crystal	space group	system	method	remark	result	experimental value
ordered GaAs0.5Sb0.5	P-4m2, No. 115	2 GPa	PET-OMat-S (machine-learned potential)	-	V/N 25.9 Å³/atom	-
ordered Ge1.5Si1.5N4	Imm2, No. 44	under uniaxial strain of -3% in the [100] direction	PBE	-	a-axis length 5.514 Å; lattice constant b 5.696 Å; unit-cell parameter c 8.151 Å; crystal density 5.373 g/cm3; mean nearest-neighbour distance 1.856 Å; minimum distance from Ge to its nearest neighbors 1.850 Å	-
ordered Hf0.5Zr0.5N	P3m1, No. 156	-	PBEsol	-	V/N 11.6 Å³/atom	-
ordered AlP0.25As0.75	Pmm2, No. 25	+1% isotropic strain within the (001) plane	r2SCAN+D3(BJ)	-	V/N 22.3 Å³/atom	-
Ba3Ni4Ga4	I-43m, No. 217	-	PBE	-	calculated k-mesh bandgap (can be wider than the actual bandgap, values under 0.1 eV given as 0) 0.00 eV	-
AlMoN2	R-3m, No. 166	-	PET-OMAD-S (machine-learned potential)	-	lowest zone-centre optic mode frequency (negative when imaginary) 255.6 cm⁻¹	-
MnCoB2	Pmn21, No. 31	-	RPBE	-	magnetic moment per atom 0.47 Bohr magnetons per atom	Co0.5Mn0.5B (alloy, Pnma): saturation moment per atom 0.4245 μB (VSM)
TlCu4Se3	P4/mmm, No. 123	under uniaxial strain of -1% in the [001] direction	PBEsol	-	mean transverse normal strain 0.390 %	-
LaLuO3	P3m1	+1.5% uniaxial strain along [11-20]	LDA	-	calculated bandgap 3.96 eV	unstrained LaLuO3 (perovskite, Pnma): optical gap 5.6 eV
MgCd2Zn3O6	R3, No. 146	-	SevenNet-l3i5 (machine-learned potential)	without LO-TO splitting	maximum zone-center phonon frequency (no LO-TO splitting) 543 cm⁻¹	-
Sr2TiSnO6	P4/mmm, No. 123	-	r2SCAN	-	crystal density 5.714 g/cm3; mean nearest-neighbour distance 2.138 Å; a-axis length 5.638 Å; unit-cell parameter c 4.002 Å; average distance from the Sr site to its 12 nearest neighbors 2.823 Å	-
rock-salt ScN	Fm-3m	-	PBEsol	-	bulk modulus B 214 GPa	bulk modulus 221 GPa (powder, synchrotron XRD in a diamond anvil cell to 53.9 GPa)
Ge2Sb2S2Te3	Cm	at 4 GPa	r2SCAN	-	a-axis length 12.69 Å; lattice constant b 5.764 Å; unit-cell parameter c 9.042 Å; crystal density 5.858 g/cm3; mean nearest-neighbour distance 2.626 Å; minimum distance from Sb to its nearest neighbors 2.522 Å	-
ordered HfSe1.5Te0.5	-	sheet, biaxial strain ε∥ = +0.8%	PBEsol	-	work function φ 4.96 eV	-
Li4TaBiV2O12	R3, No. 146	+0.8% isotropic strain within the (0001) plane	PBEsol	-	ε⊥ (normal to the (0001) plane) -0.431 %	-
MgZnF4	Cmmm	-0.75% biaxial strain in the (001) plane	LDA	doubtful	ε⊥ (normal to the (001) plane) 0.656 %	-
CdZn5STe5	P3m1	-	SevenNet-l3i5 (machine-learned potential)	without LO-TO splitting	maximum zone-center phonon frequency (no LO-TO splitting) 279 cm⁻¹	-
ZrGe3Si2N8	Pm, No. 6	-	PBEsol	doubtful	hole conductivity effective mass (directional harmonic mean) 1.602 m0	-
Pb4HgSeTe4	R3m	-	rev-vdW-DF2	-	formation energy per atom -0.34 eV atom⁻¹	-
Mg2CdZnSe4	Pm, No. 6	under uniaxial strain of +2% in the [100] direction	PBE	-	E_strain 2.105 meV/atom; uniaxial stress σ (positive in tension) 1.281 GPa	-
WMo3Se3Te5	Pm, No. 6	(001) plane strained biaxially by +3%, remaining dimensions unchanged	PBE+D3(BJ)	-	calculated bandgap 0.00 eV	-
TaSnS4	-	sheet	CHGNet 0.3.0 (machine-learned potential)	without LO-TO splitting	maximum zone-center phonon frequency (no LO-TO splitting) 288 cm⁻¹	-
rutile MnO2	-	-	PBE	not the ground state; doubtful	mean density of states in a window of roughly ±0.2 eV centred on EF 0.121 states/eV per atom; spin polarisation near the Fermi level 77.25 %	-
CsCl-type RuSi	Pm-3m, No. 221	under uniaxial strain of -3% in the [001] direction	RPBE	-	lowest zone-centre optic mode frequency (negative when imaginary) 230.4 cm⁻¹	-